Computed values

When Al2 Ce1 Gd1 O6 in Pmc2₁, orthorhombic is calculated with DFT (PBE), the volume is 10.8 Å³/atom.
When Br4 Na1 Sc1 in C2/c, monoclinic is calculated with DFT (r2SCAN), the computed band gap is 3.35 eV.
When ilmenite-type MnGeO₃ is calculated with r2SCAN+U+rVV10, the largest atomic moment is 4.15 μB, the magnetisation is 0.00 T and the lead of parallel spins over the best other order is -43 meV per magnetic atom. Experiment gives it an ordered moment of 4.6 μB (for Mn, at 4.2 K, by neutron diffraction, on a powder).
We ran DFT (r2SCAN) on CaPr3Ga2 in P-3m1 and found that its volume is 28.3 Å³/atom.